Simulation summary

compound  space group  system  method  remark  result  experiment
Cu3Au3Sn2  Amm2  -  PBEsol  -  density of states within about 0.2 eV of the Fermi level 0.268 states/eV per atom  -
O₅SbTa  Pm  -  rSCAN  -  hole mass (harmonic mean over directions) 2.077 m_e  -
silver chromium diselenide  R3m  FM  PBEsol  -  volume 20.2 Å³ per atom  AgCrSe2 (R3m): volume = 20.66 Å³/atom (4 K, diffraction)
C₄Si₃Ta  P3m1  uniaxial [112̄0] strain of +0.8%  PBEsol  -  density of states within about 0.4 eV of the Fermi level 0.156 states/eV per atom; energy relative to the unstrained cell 0.728 meV/atom; uniaxial stress, positive in tension 2.993 GPa  -
rubidium hexachlorostannate  P4/mnc  -  MACE-MPA-0 (machine-learned potential)  -  volume 31.8 Å³ per atom  Rb2SnCl6 (Fm-3m): volume = 28.94 Å³/atom (diffraction)
BiSbSe₄  Cmmm  -  PBEsol  -  density of states within about 0.2 eV of the Fermi level 0.750 states/eV per atom  -
ordered Ge₀.₅Si₀.₅O₂  I4̄  uniaxial [100] strain of -3%  PBE0@PBE  -  computed band gap 7.30 eV  -
Mg₃S₂Se  P3m1  -  r²SCAN  -  formation energy -1.59 eV per atom  -
YPtBi  F-43m  -  revPBE  without LO-TO splitting  highest zone-center phonon 151 cm⁻¹  -
wurtzite indium antimonide  P6₃mc  starting prototype: wurtzite  PBE  -  bulk modulus 37 GPa  InSb (zincblende, F-43m): bulk modulus = 47 GPa
MnHfO3  R-3  -  r²SCAN+rVV10  -  computed smallest direct gap 3.429 eV  -
alpha-cobalt  -  +0.8% (0001) biaxial strain  r²SCAN  -  magnetic moment 1.76 μB per atom  unstrained Co (hcp, P63/mmc): saturation moment per atom = 1.715 μB (0 K)
cesium auride  Pm3̄m  uniaxial [111] strain of -1.5%  PBE  -  computed band gap 1.02 eV  unstrained CsAu (CsCl type, Pm-3m): optical gap = 2.6 eV (298 K)
Al₂NiRu  P4/mmm  -  PBEsol  -  bulk modulus 192 GPa  -
calcium selenogallate  I4̄  -  PBEsol  -  elastic constant C33 25.65 GPa; elastic constant C44 16.86 GPa; Poisson's ratio (Hill average) 0.272; longitudinal speed of sound in a polycrystal 3.261 km/s; transverse speed of sound in a polycrystal 1.824 km/s; elastic Debye temperature 205.2 K  -
N₂NbV  Pmm2  -  WC  -  density of states within about 0.2 eV of the Fermi level 0.135 states/eV per atom  -
BiI₆Sb  -  atomically thin sheet  LDA  -  ionization energy 6.16 eV  -
ClLiNV  P6̄m2  -  PBE+D3(BJ)  -  formation energy -0.86 eV per atom  -
β-silicon nitride  -  uniaxial [112̄0] strain of +1.5%  PBE  -  lattice constant c 2.921 Å; density 3.112 g/cm³; mean distance to the nearest neighbour 1.747 Å; shortest distance from Si to its first shell of neighbours 1.744 Å; longest distance from Si to its first shell of neighbours 1.756 Å; mean transverse strain -0.396 %  unstrained Si3N4 (P63/m): density = 3.25 g/cm³ (ceramic, 298 K, hot-pressed commercial grade, NC 132); unstrained Si3N4 (β, P63/m): a = 7.59, c = 2.92 Å (powder, X-ray and electron diffraction)
4H-silicon carbide  -  +1.2% (0001) biaxial strain  EDIP (force field)  -  energy relative to the unstrained cell 4.659 meV/atom; mean in-plane stress, positive in tension 5.923 GPa  -
AgCu₅I₆  Pm  uniaxial [010] strain of -0.75%  SevenNet-l3i5 (machine-learned potential)  -  energy relative to the unstrained cell 0.172 meV/atom; uniaxial stress, positive in tension -0.252 GPa  -
GeSi5N8  R-3m  at 12 GPa  r²SCAN  -  computed band gap 3.18 eV  -
zirconium silicate  F4̄3m  -  r²SCAN  -  formation energy -3.25 eV per atom  ZrSiO4 (I41/amd): formation enthalpy = -2024 kJ/mol (298 K, NIST-JANAF thermochemical tables)
Co₂Ge₃Pt₄  Amm2  -  PBEsol  -  magnetic moment 0.17 μB per atom  -
ε-FeSi  P213  +1.6% biaxial strain in the (001) plane, other dimensions held  r²SCAN  -  energy relative to the unstrained cell 9.335 meV/atom; mean in-plane stress, positive in tension 8.562 GPa  -
SnZnO2  C2/m  -  LDA  doubtful: it includes the strain energy of another functional's geometry  formation energy -1.34 eV per atom  -
ordered NbW₀.₅Mo₀.₅  Pmm2  at 16 gigapascals  PBE  -  lattice constant a 3.161 Å; lattice constant b 4.474 Å; lattice constant c 8.973 Å; density 12.19 g/cm³; mean distance to the nearest neighbour 2.721 Å; shortest distance from W to its first shell of neighbours 2.729 Å  -
B3 aluminum arsenide  -  -  PBEsol  -  volume 22.9 Å³ per atom  volume = 22.67 Å³/atom (diffraction)
CoNiSi₆Ti  P3m1  -  PBEsol  -  formation energy -0.48 eV per atom  -
BaMn₄O₇Sc  C2  -  r²SCAN  -  magnetic moment 0.00 μB per atom  -
β-tin nitride  -  +2% (0001) biaxial strain  PBEsol  -  lattice constant a 9.008 Å; lattice constant c 3.402 Å; density 5.726 g/cm³; mean distance to the nearest neighbour 2.046 Å; shortest distance from Sn to its first shell of neighbours 2.045 Å; longest distance from Sn to its first shell of neighbours 2.076 Å  unstrained Sn3N4 (γ, spinel, Fd-3m): density = 7.42 g/cm³
Cu3AsS4  Pmn21  +1.5% biaxial strain in the (001) plane, other dimensions held  PBE+D3  -  computed band gap 0.00 eV  unstrained Cu3AsS4 (enargite, Pmn21): band gap = 1.3 eV